With DFT (r2SCAN), we obtain for triclinic K$_2$LiTi$_4$Si$_8$O$_{24}$ (space group No. 2) a formation energy from the elements of -2.99 eV per atom.
Calculations on Sm6Ge2RuS14 (space group P3) with DFT (r2SCAN) yield a cell volume per atom of 21.9 Å3/atom.
Calculations on tetragonal Ba$_2$Ru$_2$Cu$_4$P$_5$ (space group No. 107) with DFT (r2SCAN) yield a density of 6.19 g/cm3, a decomposition energy (negative if stable) of 55 meV atom⁻¹, an E$_{coh}$ per atom of 4.44 eV per atom and a total density of states (TDOS) at E$_F$ of 0.49 per eV per atom.
With DFT (r2SCAN), we obtain for a rhombohedral Zr$_6$Pd$_{16}$Si$_7$(01$\bar{1}$2) slab (space group No. 160) a surface energy per unit area of 1.61 J/m².
In experiments on Sr3Ti2O7 (I4/mmm), the volume is 12.92 Å³/atom (diffraction). With r²SCAN+U, we obtain for orthorhombic Sr$_3$Ti$_2$O$_7$ (space group No. 25) a cell volume per atom of 14.1 Å3/atom.
Calculations on trigonal ordered Ge$_{0.75}$Si$_{0.25}$O$_2$ (space group No. 154) with DFT (r2SCAN) yield a cell volume per atom of 13.3 Å3/atom.
With DFT (r2SCAN), we obtain for a rhombohedral Ga$_{15}$Al$_{16}$Si$_2$As$_{31}$(11$\bar{2}$0) slab (space group No. 160) a surface energy per unit area of 0.94 J/m².
Calculations on ScAlSe3 (space group No. 12) with hybrid DFT (HSE06) yield a calculated VBM–CBM gap of 1.94 eV.
Calculations on tetragonal TlIn$_{30}$TcO$_{32}$ (space group No. 99) with DFT (r2SCAN) (remark: the magnetic order is undecided) yield a largest atomic magnetic moment of 2.09 μ_B, a saturation magnetization of 0.04 T and a lowest energy among non-FM spin configurations, referenced to FM of 0.0 meV per magnetic atom.
Calculations on tetragonal ZrCuAs$_2$ (space group No. 129) with DFT (r2SCAN) yield a magnetic moment of 0.00 μB/atom.
With DFT-PBEsol, we obtain for Pd11Se10 (space group P4/mmm) a shear modulus μ of 28 GPa and a tensile modulus of 76 GPa.
With hybrid DFT (HSE06), we obtain for trigonal Sr$_7$BeMn$_{16}$F$_{48}$ (space group No. 157) a cell volume per atom of 15.4 Å3/atom.
Calculations on V2Tc (space group Cmmm) with DFT (r2SCAN) yield a magnetic moment of 0.00 μB/atom.
Calculations on rhombohedral NiIn$_8$Se$_7$ (space group No. 160) with r²SCAN+rVV10 yield a density of 5.91 g/cm3, a decomposition energy (negative if stable) of 147 meV atom⁻¹ and an E$_{coh}$ per atom of 3.26 eV per atom.
Calculations on orthorhombic Be$_2$AlSbTe$_2$ (space group No. 36) with r²SCAN+rVV10 yield a magnetic moment of 0.00 μB/atom.
With r²SCAN+rVV10, we obtain for an orthorhombic HfSnSe$_3$(101) slab (space group No. 62) a surface energy per unit area of 0.25 J/m².
Calculations on Heusler MgNi2In (space group Fm-3m) with DFT (r2SCAN) yield a formation energy from the elements of -0.18 eV per atom.
With the study of a defect (r²SCAN, against HSE06's band edges, with one trapped carrier's self-interaction removed), we obtain for a C atom occupying a N lattice site in orthorhombic LiAlSi$_2$N$_4$ (space group No. 61) a defect formation energy for a midgap Fermi level, minimized over the allowed atomic chemical potentials of 0.21 eV.
Calculations on Y2Hf4Ga3N3 (space group Cmcm) with DFT (r2SCAN) yield a density of 9.64 g/cm3, a decomposition energy (negative if stable) of 49 meV atom⁻¹, an E$_{coh}$ per atom of 5.99 eV per atom and a total density of states (TDOS) at E$_F$ of 0.37 per eV per atom.
Calculations on SrYPd6B (space group F-43m) with DFT (r2SCAN) yield a formation energy from the elements of -0.72 eV per atom.
With DFT (r2SCAN), we obtain for monoclinic Ba$_4$Zr$_4$Al$_{14}$Te (space group No. 10) a calculated VBM–CBM gap of 0.00 eV.
Calculations on cubic Ti$_6$AgHg (space group No. 200) with r²SCAN+rVV10 yield a cell volume per atom of 16.9 Å3/atom.
With r²SCAN+rVV10, we obtain for interstitial Ag in PbZn6In8Se20 (space group I-4) a relaxation volume of one Ag interstitial of 34.7 Å³ and a net spin moment change of the simulation cell after inserting one silver atom of 0.98 μ_B.
With DFT (r2SCAN), we obtain for tetragonal HfPSe (space group No. 129) a shear modulus μ of 27 GPa and a tensile modulus of 65 GPa.
Calculations on monoclinic Sn$_2$AsTe (space group No. 10) with r²SCAN+rVV10 yield a magnetic moment of 0.00 μB/atom.
With r²SCAN+rVV10, we obtain for monoclinic ordered In$_{0.8}$Ga$_{0.2}$Te (space group No. 8) a cell volume per atom of 34.7 Å3/atom.
With hybrid DFT (HSE06), we obtain for trigonal HgMo$_2$Te$_4$ (space group No. 164) a calculated min. direct gap of 1.44 eV and a calculated SOC-corrected band gap of 1.20 eV.
Calculations on tetragonal Ta$_3$Re$_4$Al (space group No. 139) with DFT (r2SCAN) yield a B$_0$ of 278 GPa.
With DFT (r2SCAN), we obtain for monoclinic CoNi$_2$Sn$_2$S$_2$ (space group No. 12) a magnetic moment of 0.22 μB/atom.
Calculations on a H interstitial in orthorhombic ZnSiO$_3$ (space group No. 62) with the study of a defect in DD-RSH-CAM (on r²SCAN+rVV10's structures) yield a DD-RSH-CAM donor level of H$_i$ below the conduction band minimum of 1.76 eV, a defect acceptor ionization energy E$_A$ − E$_V$ from DD-RSH-CAM of 5.53 eV and a distance of the deepest charge transition level from the closer band edge, calculated with DD-RSH-CAM of 1.76 eV.
Calculations on the (001) surface of Ti3BeGe4Sb2 (space group P4/nmm) with DFT (r2SCAN) yield a surface energy per unit area of 0.89 J/m².
With DFT (r2SCAN), we obtain for a trigonal Na$_3$AlO$_2$(0001) slab (space group No. 164) a surface energy per unit area of 0.34 J/m².